Compound & Symmetry & System & Functional & Result & measured \\
\hline
AlB2-type niobium diboride & No. 191 & Al_B, doped with 12.5% aluminum & LDA & density of states within about 0.4 eV of the Fermi energy 0.329 states/eV per atom & - \\
B₄CoFe₆Mn & No. 35 & Co_Fe⁰ (next to 4 B, 1 Co, 7 Fe and 3 Mn), 36-atom host supercell & r²SCAN & density of states within about 0.4 eV of the Fermi energy 0.480 states/eV per atom; spin polarization near the Fermi level -38.40 %; total spin magnetic moment of the cell 53.92 μ_B; maximum atom-resolved spin moment 2.855 μ_B & - \\
platinum(IV) sulfide & No. 186 & isolated sheet, 2-layer-thick film & MS2 & calculated E_gap 1.4 eV & PtS2 (1T layered, P-3m1): band gap = 1.03 eV (few layers, film, 3.8 nm, 77 K, STS) \\
Ti2TaFe & P4/mmm & - & GGA-PBEsol & enthalpy of formation -0.2 eV per atom & - \\